Calculated properties

PBEsol predicts that GaCo$_3$Mg$_2$ [R$\bar{3}$m, No. 166] has a transverse wave speed c$_T$ in a polycrystalline solid of 3.218 km/s and a Debye temperature Θ$_D$ from the average sound velocity of 448.8 K.

HSE06 gives GaLi$_3$ [Fm$\bar{3}$m, No. 225] ((110)-plane biaxial strain: -2.4%) an atomic volume of 15.4 Å³/atom.

HSE06 gives NiAs-type SnIr [P6$_3$/mmc, No. 194] ((11$\bar{2}$0)-plane biaxial strain: +1%) (remark: without LO-TO splitting) a highest-frequency Γ mode without LO–TO splitting of 174 cm-1.

MACE-MPA-0 (machine-learned potential) predicts that AlZr$_2$N$_3$ [Immm, No. 71] (remark: without LO-TO splitting) has a highest-frequency Γ mode without LO–TO splitting of 503 cm-1.

WC gives NbFeF$_6$ [Fm$\bar{3}$m, No. 225] a density of states within about 0.2 eV of the Fermi energy of 0.603 states/eV per atom, a spin polarization P close to the Fermi level of -100 % and a maximum site-projected spin moment of 3.527 Bohr magnetons.

mBEEF predicts that ZnMgS$_2$ [Pna2$_1$, No. 33] ((001)-plane biaxial strain: +1%) has a calculated E$_g$ of 3.74 eV.

r2SCAN gives SiC [Imm2] (at 10 GPa) a distance from C to its farthest first-shell neighbor of 1.596 Å and a relative volume change of -4.360 %.

TM predicts that Pt2PdGa [P4/mmm] has a density of states within about 0.2 eV of the Fermi energy of 0.504 states/eV per atom and an avg. Fermi velocity v$_F$ of 6.473 10⁵ m/s.

r2SCAN+D3(BJ) predicts that As2Se3 [P-3m1] (+2.4% biaxial strain in the (0001) plane) has an atomic volume of 24.0 Å³/atom. When unstrained As2Se3 (P21/c) is measured, the volume is 25.93 Å³/atom (diffraction).

r2SCAN gives PtCdF$_6$ [R$\bar{3}$, No. 148] an atomic volume of 13.8 Å³/atom. Experiment gives PtCdF6 (R-3) a volume of 13.82 Å³/atom (diffraction).

LDA gives WHfSe$_2$Te$_2$ [P$\bar{6}$m2, No. 187] (remark: doubtful: it relaxed to a cell whose proportions differ from the given one's by over 8%) a density of states within about 0.2 eV of the Fermi energy of 0.609 states/eV per atom.

r2SCAN gives cubic boron arsenide [F$\bar{4}$3m, No. 216] (under +1.8% shear between [110] and [001]) an average nearest-neighbour interatomic distance of 2.061 Å, a shortest As–neighbor distance in the first coordination shell of 2.061 Å and a distance from As to its farthest first-shell neighbor of 2.085 Å.

PBEsol gives AlCu$_2$Mo [P4/mmm, No. 123] an incompressibility of 180 GPa.

PET-MAD-S 1.6 (machine-learned potential) predicts that AgPSe [Pnma] has a Hill shear modulus of 12.02 GPa, a VRH-averaged elastic modulus E of 33.31 GPa, a Voigt-Reuss-Hill Poisson ratio ν$_{VRH}$ of 0.386, a longitudinal wave speed c$_L$ in a polycrystal of 3.505 km/s, a transverse wave speed c$_T$ in a polycrystalline solid of 1.512 km/s and a Debye temperature Θ$_D$ from the average sound velocity of 179.0 K.

r2SCAN gives GaIn$_2$BAs$_4$ [Pmm2, No. 25] an atomic volume of 22.9 Å³/atom.

PBEsol gives CuCd2GaSe4 [I-4] (remark: without LO-TO splitting) a highest-frequency Γ mode without LO–TO splitting of 241 cm-1.